[HSE06 hybrid DFT] Ti7Ni6(10-11) surface in No. 166, 4.1 Å thin film: calculated E_gap = 0.0 eV
[r2SCAN+D3(BJ)-ATM+SOC] SrPdSb(11-20) surface in No. 187, 9.1 Å thin film: calculated E_gap = 0.0 eV
[HSE06 hybrid DFT] MgZn2SSe2 in I-4m2, (100) surface, 4.0 Å film: calculated E_gap = 3.6 eV
[DFT (PBEsol)] Si7C(100) surface in No. 121, 10.3 Å thin film: calculated E_gap = 0.0 eV
[r2SCAN meta-GGA] MgS2 in No. 205: calculated E_gap = 2.8 eV
[B3LYP] Sc2InF7 in No. 65: calculated E_gap = 5.1 eV
[BLYP] CsAsF4 in No. 5: calculated E_gap = 4.8 eV
[HSE06 hybrid DFT] Cu2ScAlSe4 in Fmm2: calculated E_gap = 2.3 eV
[r2SCAN meta-GGA] Zr2WVC4 in No. 160: calculated E_gap = 0.0 eV
[HSE06 hybrid DFT] FeIrPt6(100) surface in No. 139, 7.7 Å thin film: calculated E_gap = 0.0 eV
[SCAN+rVV10] LiVSe2 in No. 160: calculated E_gap = 0.6 eV
[HISS] Na2ZnSiSe4 in I-4, (100) surface, 6.7 Å film: calculated E_gap = 3.6 eV
[HSE12s] Ca2Ir2InSn3 in Cm: calculated E_gap = 0.0 eV
[HSE06 hybrid DFT] AgAuCuSn, (010) thin film, thickness: approx. 9 Å, indexing: ordered cell: calculated E_gap = 0.0 eV
[HISS+SOC] AgIn2AsSe2(100) surface in No. 119, 8.5 Å thin film: calculated E_gap = 0.8 eV
[HSE06 hybrid DFT] ordered HfSb0.5As0.25P0.25(11-20) surface in No. 164, 9.5 Å thin film: calculated E_gap = 0.0 eV
[DFT (PBEsol)] CoNi2Cu(11-20) surface in No. 166, 7.4 Å thin film: calculated E_gap = 0.0 eV
[DFT (PBEsol)] MoMn2Al in No. 225: calculated E_gap = 0.0 eV
[HSE03] Hf4ZnGa(101) surface in No. 124, 4.0 Å thin film: calculated E_gap = 0.0 eV
[HSE06 hybrid DFT] Mg2ScPd2 in P-3m1, (0001) surface, 11.0 Å film: calculated E_gap = 0.0 eV
[HSE06 hybrid DFT] BaCuSi(100) surface in No. 129, 6.2 Å thin film: calculated E_gap = 0.0 eV
[r2SCAN meta-GGA] ordered Cd0.2Hg0.8Se0.3S0.5Te0.2 in No. 5: calculated E_gap = 0.0 eV
[r2SCAN meta-GGA] Sr2MnTeO6 in No. 87 (remark: not the ground state): calculated E_gap = 0.8 eV
[HSE06 hybrid DFT] alpha-UO3 in No. 164: calculated E_gap = 3.1 eV; vs measured: UO3 (P-3m1): band gap 2.26 eV (film, UV-vis spectroscopy)